At the PW91 level, PbMgSeTe (space group R3m) shows a mh* (harmonic average over directions) of 0.274 m_0.
According to PBEsol, Hf3N2O3 (space group Cmcm) (-2.25% [100] uniaxial strain) has an atomic volume of 13.7 A^3/atom.
At the PET-MAD-S 1.6 (machine-learned potential) level, IrPtSi2 (space group P21/m) (+1.5% biaxial strain in the (010) plane) shows a ΔE vs. the undeformed cell of 6.934 meV atom⁻¹ and a ⟨σ∥⟩ (tension positive) of 4.980 GPa.
At the MACE-MPA-0 (machine-learned potential) level, WRuIrPt (space group Pmm2) (remark: without LO-TO splitting) shows a highest Γ-point phonon frequency of 172 cm^-1.
According to PET-OMAD-S (machine-learned potential), As4LiNaSn4 (space group P2/m) (+1.6% (001) biaxial strain, out-of-plane dimension fixed) has a ΔE vs. the undeformed cell of 4.052 meV atom⁻¹ and a ⟨σ∥⟩ (tension positive) of 1.618 GPa.
According to PET-MAD-S 1.6+D3(BJ) (machine-learned potential), AsGa6P4Sb (space group Pm) has an atomic volume of 21.6 A^3/atom.
At the r2SCAN level, Mn2NbO8Ti (space group Cmmm) (remark: not the ground state) shows a formation enthalpy of -2.59 eV/atom.
In the lab, unstrained SrTe (Fm-3m) shows a smallest direct gap of 3.6 eV (optical spectroscopy). According to r2SCAN, rock-salt strontium telluride (space group Fm-3m) (-1.6% (001) biaxial strain) has a computed band gap of 2.07 eV.
At the PBEsol level, Al5Cu (space group P-3m1) (-1.5% [0001] uniaxial strain) shows a computed band gap of 0.00 eV.
At the GFN1-xTB (tight binding) level, GeN8PbSi4 (space group I-4) shows an atomic volume of 11.6 A^3/atom.
According to MS2, In2GaAlN4 (space group P3m1) (+1% biaxial strain in the (0001) plane) has a mh* (harmonic average over directions) of 0.280 m_0.
According to PBEsol, CaMg4Yb (space group P-6m2) has a formation enthalpy of -0.10 eV/atom.
According to PET-OMat-S (machine-learned potential), Al2CoRu (space group I4/mmm) has an atomic volume of 12.7 A^3/atom.
According to r2SCANh, SSeSn (space group P3m1) (+1.6% (0001) biaxial strain) has a computed lowest direct bandgap of 1.559 eV.
At the r2SCAN+rVV10 level, ordered GeSe0.75Te0.25 (space group Pm) shows a me* of 0.29 m_0.
At the Stillinger-Weber (force field) level, Zn5S4Se (space group I-4m2) (+1.2% biaxial strain in the (001) plane) shows a ΔE vs. the undeformed cell of 1.713 meV atom⁻¹ and a ⟨σ∥⟩ (tension positive) of 1.134 GPa.
According to PBEsol, F4LiV (space group I41md) (+3.6% (100) biaxial strain) (remark: doubtful) has an electronic DOS in a window of about ±0.4 eV centered on the Fermi energy of 0.503 states/eV per atom and a near-EF spin polarization of 100 %.
At the PBE level, ordered Ta0.5Nb0.5C (space group R-3m) (+2.4% (0001) biaxial strain) shows an a of 3.244 Å, a unit-cell edge length c of 15.28 Å, a density of 10.66 g/cm3, a mean nearest-neighbour distance of 2.259 Å, a minimum distance from Ta to its nearest neighbors of 2.255 Å and a longest center-to-vertex distance in the Ta coordination polyhedron of 2.255 Å.
At the PET-OMat-S+D3(BJ) (machine-learned potential) level, Cu2O8SSe (space group Amm2) (-2% (001) biaxial strain) shows a ΔE vs. the undeformed cell of 4.246 meV atom⁻¹ and a ⟨σ∥⟩ (tension positive) of -3.050 GPa.
According to PBEsol, Ba2ZrTiO6 (space group P4/mmm) (-3% biaxial strain in the (001) plane) has an atomic volume of 13.2 A^3/atom.
According to r2SCAN, V4Zn5 (space group I4/mmm) (+1.6% (001) biaxial strain) has an electronic DOS in a window of about ±0.2 eV centered on the Fermi energy of 0.606 states/eV per atom.
According to MACE-MPA-0 (machine-learned potential), Ce2Al2GeSi (space group Imm2) (+2% uniaxial strain along [001]) has a ΔE vs. the undeformed cell of 3.603 meV atom⁻¹ and an axial stress under uniaxial loading (tensile positive) of 2.608 GPa.
According to EAM (force field), CoFe2Pt (space group Cmcm) has a Hill shear modulus of 82.90 GPa and a Young's modulus (Voigt–Reuss–Hill average) of 223.1 GPa.
According to MACE-MPA-0 (machine-learned potential), InGa2P3 (space group I-4m2) (-2.4% uniaxial strain along [100]) has an atomic volume of 22.5 A^3/atom.
According to HSE06, Al2LaO6Y (space group I-42m) has a computed lowest direct bandgap of 5.195 eV.
At the LAK level, AlC2Cr4Sn (space group P-6m2) shows a total magnetic moment per atom of 0.66 μB per atom.
At the PET-OMat-S (machine-learned potential) level, FeTe2Zr6 (space group P-62m) (+3% (0001) biaxial strain, out-of-plane dimension fixed) shows a ΔE vs. the undeformed cell of 27.28 meV atom⁻¹ and a ⟨σ∥⟩ (tension positive) of 6.485 GPa.
At the HSE06@PBE level, BaBr6Cs4 (space group R-3c) shows a computed lowest direct bandgap of 5.376 eV.
At the rVV10 level, Pd3Ti2 (space group Cmcm) (remark: doubtful: the average over energy may be far from the value at the Fermi level itself, and can even change the other way) shows an electronic DOS in a window of about ±0.4 eV centered on the Fermi energy of 0.927 states/eV per atom.
At the GFN1-xTB (tight binding) level, Ga3AlSbAs3 (space group Cm) shows a Hill shear modulus of 26.38 GPa, a Young's modulus (Voigt–Reuss–Hill average) of 68.72 GPa, a Voigt-Reuss-Hill Poisson ratio ν_VRH of 0.302, a Vickers hardness predicted by an empirical model of 3.984 GPa, a longitudinal wave velocity of the polycrystalline aggregate of 4.347 km/s and a transverse wave speed cT in a polycrystalline solid of 2.314 km/s.
According to PBE+D3(BJ), IPPbSr (space group Pmm2) (remark: without LO-TO splitting) has a highest Γ-point phonon frequency of 272 cm^-1.
According to PBE, InN6Sc3Y2 (space group Cm) has an atomic volume of 12.8 A^3/atom.